Q: What does SevenNet-0 (machine-learned potential) give for ordered Sc0.4In0.2Al0.2Ga0.2N (Cm) (biaxially strained by +3% in the (001) plane)?
A: The mean atomic volume is 11.4 Å³ per atom.

Task: estimate the r2SCAN result for an ultrathin sheet of ordered Hf0.6Zr0.4S2 (remark: doubtful).
Answer: electron effective mass m* 0.54 m_e

Q: What does PBE give for CuAlCr4S8 (F-43m) (8 GPa)?
A: The magnetic moment per atom is 0.85 μB/atom.

Task: estimate the revPBE result for Ag2ScAlO4 (P-3m1).
Answer: calculated Eg 1.50 eV

Task: estimate the r2SCAN result for Ta2NbC3 (P-6m2).
Answer: crystallographic density Dx 10.35 g cm⁻³, mean nearest-neighbor separation 2.144 Å, lattice constant a 3.713 Å, cell parameter along the c axis 13.19 Å and average of the 4 shortest interatomic distances from the C site 2.157 Å

Task: estimate the PBE result for an ultrathin sheet of GeSSe (remark: doubtful).
Answer: electron affinity (EA) 5.81 eV

Task: estimate the LAK result for ordered Hf0.75Ti0.25O2 (Cmmm) (remark: doubtful: it includes the strain energy of another functional's geometry).
Answer: energy difference ΔE with respect to the Immm ordered configuration -1.146 meV atom⁻¹

Q: What does MACE-MPA-0 (machine-learned potential) give for ordered In0.5Ga0.5YN2 (Pm)?
A: The bulk elastic modulus is 100 GPa.

Q: What does PET-OMAD-S (machine-learned potential) give for AgSn2 (P6/mmm)?
A: The ΔEf is 0.15 eV atom⁻¹.

Task: estimate the r2SCAN result for ordered Sn1.5Si1.5Ge2C (Pmm2) (biaxially strained by -1% in the (100) plane).
Answer: lattice constant a 3.824 Å, cell length b 3.839 Å, cell parameter along the c axis 16.19 Å, crystallographic density Dx 5.275 g cm⁻³, mean nearest-neighbor separation 2.300 Å and minimum distance from Ge to its nearest neighbors 2.358 Å

Measurements on NbAl3 (phase not stated) find a band gap of 0 eV (metallic, no gap).
Q: What does LDA give for D022 NbAl3 (I4/mmm)?
A: The calculated Eg is 0.00 eV.

Task: estimate the optB88-vdW result for ordered VSe0.25Te1.75 (P3m1).
Answer: DOS near EF (about ±0.4 eV) 0.497 states/eV per atom, spin polarization near the Fermi level -10.51 % and highest spin magnetic moment among all atomic sites 1.106 μB

Task: estimate the PBE result for SnSi2O6 (C2) (in the TiSi2O6 lattice).
Answer: electron effective mass m* 0.60 m_e

Q: What does PBE give for Ti4Mo2CN (P-3m1) (8 GPa)?
A: The mean atomic volume is 12.8 Å³ per atom.

Q: What does PET-MAD-S 1.6 (machine-learned potential) give for In2GaAl2N5 (R3m) (remark: without LO-TO splitting)?
A: The highest Γ-point phonon frequency is 800 cm-1.

Task: estimate the PBE result for ordered In0.5Ga0.5Se (I222) (biaxially strained by +1% in the (001) plane).
Answer: mean atomic volume 27.1 Å³ per atom

In experiments on unstrained WO3 (P21/c), the volume is 13.22 Å³/atom (diffraction).
Q: What does r2SCAN give for WO3 (Pm-3m) (-1.5% uniaxial strain along [110])?
A: The mean atomic volume is 13.6 Å³ per atom.

Experimentally, LaTe (Fm-3m) has a formation enthalpy of -279.2 kJ/mol (298 K, Knudsen effusion mass spectrometry).
Q: What does PBEsol give for NaCl-type lanthanum monotelluride?
A: The ΔEf is -1.60 eV atom⁻¹.

Q: What does r2SCAN give for Pd3AgCu2Sn2 (Pm)?
A: The mean atomic volume is 15.9 Å³ per atom.

Task: estimate the PBEsol result for Na2NiCl4 (I41/amd) (biaxially strained by +1.5% in the (001) plane).
Answer: relative change in the (001) interplanar spacing -2.049 %

Task: estimate the LDA result for CsBa2PCl2 (P-6m2) (remark: without LO-TO splitting).
Answer: highest Γ-point phonon frequency 250 cm-1

Q: What does PBE+U give for Sr2GdAu5S6 (C2/m)?
A: The mean atomic volume is 22.6 Å³ per atom.

Q: What does LDA give for ordered VSi0.5Ge0.5 (Pmmm)?
A: The DOS near EF (about ±0.2 eV) is 0.682 states/eV per atom.

Q: What does Tersoff (force field) give for ordered Ge0.625Si0.375 (P3m1) (-3.6% uniaxial deformation along [0001], cell otherwise fixed)?
A: The lowest optical phonon frequency at Γ (imaginary shown as negative) is 70.40 cm-1.